| Formula | Symmetry | Case | Functional | Remark | Theoretical band-gap energy [eV] | observed |
|---|---|---|---|---|---|---|
| rock-salt BaS | Fm-3m | - | HSE06@PBE | - | 3.05 | band gap 3.8 eV (rock salt, indirect) |
| Sr2NbPbO6 | P4/mmm, #123 | - | TPSS | - | 0.00 | - |
| MnFePt6 | Fm-3m, #225 | on the lattice of MnFeNi6 | PBE | - | 0.00 | - |
| ordered Hg0.5Zn0.5SnO3 | R3, #146 | +2.4% biaxial strain in the (0001) plane, other dimensions held | PBEsol | - | 0.30 | - |
| Mn2SeTe | R3m | - | TPSS | not the ground state | 0.00 | Mn2SeTe (alloy, P63mc): band gap 2.7 eV (film, UV-visible optical transmission) |
| HfPtS2Se2 | Pm, #6 | +2.25% shear strain between [010] and [100] | PBE+D3(BJ) | - | 0.39 | - |
| Sr2HfSnO6 | P4/mmm, #123 | - | r2SCAN | - | 3.44 | - |
| cadmium chloride (CdCl2) | Pnnm, #58 | - | HSE06@PBE | - | 3.90 | CdCl2 (R-3m): band gap 6.4 eV (single crystal, near-normal-incidence reflectance) |
| CdPbO2 | P4mm | - | optB86b-vdW | doubtful: the gap is so narrow that the bands may be crossed or inverted | 0.08 | - |
| ordered Al0.5In0.5GaO3 | R3, #146 | - | PBEsol | - | 2.34 | - |
| W2MoO9 | P4/mmm, #123 | at 4 GPa | r2SCAN | - | 0.19 | - |
| α-MnAs | P63/mmc | - | rVV10 | - | 0.00 | band gap 0 eV (metallic, no gap) |
| LiAuTe | Cmcm, #63 | - | TPSS | - | 0.00 | - |
| ordered ZnTe0.5S0.5 | Cm, #8 | - | B3LYP | - | 2.75 | ZnTe0.5S0.5 (alloy): band gap 2.36 eV |
| TiVO4 | I-4m2, #119 | +2.4% biaxial strain in the (001) plane | r2SCAN | - | 0.00 | - |
| Ba2LaSbO6 | R-3, #148 | +1% biaxial strain in the (0001) plane | PBE0@PBE | - | 6.20 | - |
| zinc telluride (ZnTe) | - | - | HSE06@PBE | - | 1.90 | band gap 2.39 eV (2 K) |
| HfSnO4 | I-4 | - | PBE0@PBE | - | 6.22 | - |
| WGeSi | I4mm, #107 | +1.5% biaxial strain in the (001) plane | SCAN | - | 0.00 | - |
| ordered Cd0.5Zn0.5S0.5Se0.5 | P3m1, #156 | - | HSE06 | - | 1.73 | Cd0.5Zn0.5S0.5Se0.5 (wurtzite, P63mc): band gap 2.43 eV (film, 300 K, optical transmission) |
| W4MoN5 | P-6m2 | -2% biaxial strain in the (0001) plane | PBE | - | 0.00 | - |
| Cs2Al2SO3 | R-3m, #166 | - | PBE | - | 3.50 | - |
| SnSi2C3 | Imm2, #44 | - | PBE | - | 0.00 | - |
| BaGa2As2 | P21/c | -4.5% biaxial strain in the (010) plane | HSE06@PBE | - | 1.53 | - |
| Hf5C2Ge2Sn | R3m, #160 | - | rSCAN | - | 0.00 | - |
| ordered Cd0.2Hg0.8S0.2Se0.8 | Imm2, #44 | - | PBE | - | 0.00 | - |
| perovskite cesium cadmium fluoride | - | - | PBE | - | 3.35 | - |
| PbSr3F8 | C2/m, #12 | - | HSE06@PBE | - | 6.41 | - |
| Ga5AlP6 | P3m1, #156 | +1% uniaxial strain along [1-100], other dimensions held | HSE06@PBE | - | 2.03 | - |
| ordered Ge0.125Si0.875 | P-4m2, #115 | -3% biaxial strain in the (001) plane, other dimensions held | PBE0 | - | 1.54 | - |
| wurtzite Si0.5Ge0.5 | - | - | HSE06 | - | 1.01 | Si0.5Ge0.5 (alloy, amorphous): optical gap 1.45 eV (film, hydrogenated a-Si,Ge:H, about 50 at.% Ge, glow discharge, Tauc plot) |
| Cd2ZnF6 | Immm | at 6 GPa | HSE06@PBE | - | 5.26 | - |